Task: estimate the DFT-r2SCAN result for ordered CdSe0.5Te0.5 (Pmn21).
Answer: formation energy from the elements -0.65 eV per atom

Q: What does DFT-PBEsol give for PbTe (P63/mmc)?
A: The Hill shear modulus is 20.26 GPa, the VRH-averaged elastic modulus E is 52.47 GPa, the elastic constant C11 is 54.39 GPa, the elastic constant C12 is 30.33 GPa, the elastic constant C13 is 36.66 GPa and the elastic constant C33 is 75.64 GPa.
In experiments on PbTe (Fm-3m), the shear modulus is 21.1 GPa (300 K, from measured sound speeds, ultrasonic pulse-echo) and the Young's modulus is 54.1 GPa (300 K, ultrasonic pulse-echo).

Q: What does DFT-PBEsol give for Sc3SeS2 (Immm)?
A: The volume per atom is 17.9 Å^3/atom.

Task: estimate the EAM (force field) result for TiTa4Mo (C2/m) (+0.75% uniaxial strain along [100]).
Answer: volume per atom 17.6 Å^3/atom

Task: estimate the DFT-r2SCAN result for Ni4Mo (I4/m) ((001) plane strained biaxially by +3%, remaining dimensions unchanged).
Answer: frequency of the lowest Γ-point optical mode (negative values denote imaginary frequencies) 181.8 1/cm

Task: estimate the PET-MAD-S 1.6 (machine-learned potential) result for Pb3Si4Ge (Pm).
Answer: volume per atom 27.5 Å^3/atom

Task: estimate the M06-HF result for SnCdS2 (C2/m) (+2.4% biaxial strain parallel to (001)).
Answer: computed Eg 3.79 eV

Q: What does DFT-HSE06 give for Nb2Ta (Cmcm)?
A: The compression modulus is 189 GPa.

Q: What does DFT-r2SCAN give for Mn2SrBa2O8 (R-3m) (+1.5% biaxial strain parallel to (0001))?
A: The magnetization M is 0.31 μB per atom.

Q: What does DFT-r2SCAN give for Ni4CdSc (F-43m) (-2% strain applied along the [001] axis) (remark: without LO-TO splitting)?
A: The maximum zone-center phonon frequency (no LO-TO splitting) is 349 1/cm.

Task: estimate the TM result for Al2BaSi2 (I4/mmm).
Answer: density of states within about 0.2 eV of the Fermi energy 0.228 states/eV per atom

Task: estimate the LDA (VWN) result for TiTe2 (P63mc) (+4.5% biaxial strain in the (0001) plane, other dimensions held).
Answer: computed Eg 0.00 eV
When unstrained TiTe2 (P-3m1) is measured, the band gap is 0 eV (metallic, no gap).